Compound  Symmetry  System  lab value  Theory  Volume [Å³/atom]
MoVW2  F-43m  -  -  HSE06  15.0
MgZn4Se2Te3  R3m  -1% uniaxial strain along [1-100]  -  r2SCAN  27.0
AlInN$_{4}$Sc$_{2}$  P2/m  +1.2% [100] uniaxial strain  -  PBEsol  10.9
Sr2LuSbO6  C2/m  -  -  MS0  13.9
InGa3AlAs2Sb3  Cm  at 6 GPa  -  PET-MAD-S 1.6 (machine-learned potential)  25.0
orthorhombic AsCu$_{3}$S$_{4}$  -  biaxially strained by +1% in the (100) plane  unstrained AsCu3S4 (Pmn21): volume = 18.27 Å³/atom (diffraction)  HSE12s  18.8
AuKNa$_{2}$O$_{2}$  Pnnm  -  volume = 18.71 Å³/atom (diffraction)  r2SCAN  17.9
InGa3Al2Sb6  Pmm2  -  -  r2SCAN  30.1
silver indium ditelluride  I$\bar{4}$2d  -  volume = 33.02 Å³/atom (diffraction)  PBEsol  33.0
AgAuSc$_{2}$  Fm$\bar{3}$m  -  -  PBEsol  19.1
Ag$_{5}$In  P$\bar{6}$m2  -  -  HSE06  18.8
Ir$_{2}$LaNb$_{2}$  Fmmm  -  -  r2SCAN  21.3
gallium orthophosphate  C222$_{1}$  -  volume = 13.89 Å³/atom (diffraction)  AM05  14.9
ClTe  C2/m  -  -  HSE06+D3(BJ)  28.1
AsB$_{3}$Bi$_{3}$In  Amm2  -  -  HISS  21.9
Ca2HfNbSb4  P2/m  -  -  PBEsol  26.0
BiCa$_{2}$I  R$\bar{3}$m  -  -  r2SCAN  35.9
Cd$_{2}$S$_{2}$Te$_{3}$Zn$_{3}$  R3m  biaxially strained by +2.4% in the (0001) plane  -  r2SCAN  28.1
AlBiF$_{6}$  R$\bar{3}$  at 8 gigapascals  -  vdW-DF3-opt2  11.8
AsCaPd$_{2}$Si  Fmm2  -  -  PET-MAD-S 1.6 (machine-learned potential)  18.0
rhombohedral Ba$_{2}$BiO$_{6}$Sb  -  -  volume = 15.66 Å³/atom (diffraction)  HSE06  15.6
BeCd$_{3}$Se$_{4}$  I$\bar{4}$2m  -  -  N12  24.8
CsK3Au2Bi2  Pm  -  -  MACE-MPA-0+D3(BJ) (machine-learned potential)  36.2
AlAs$_{4}$B$_{3}$  R3m  at 8 gigapascals  -  HSE06  14.8
pyrite-type GeN$_{2}$  -  biaxially strained by +1% in the (001) plane  -  PBEsol  8.7
RuGa3  P42/mnm  -  volume = 17.56 Å³/atom (diffraction)  N12  17.2
HfNb$_{2}$O$_{10}$W  P4mm  -  -  PBEsol  14.3
Ba2Sr2Li3AgAs4  Imm2  -  -  PBEsol  24.8
MgZn4SSe4  R3m  -  -  r2SCAN  22.7
Cr3Si-type Nb$_{3}$Si  -  -  Nb3Si (Pm-3m): volume = 18.79 Å³/atom (diffraction)  mBEEF  16.2
HfPb$_{2}$  P4/nmm  -  -  PBEsol  25.4
GeP$_{2}$Pb  I$\bar{4}$2d  -  -  rev-vdW-DF2  24.5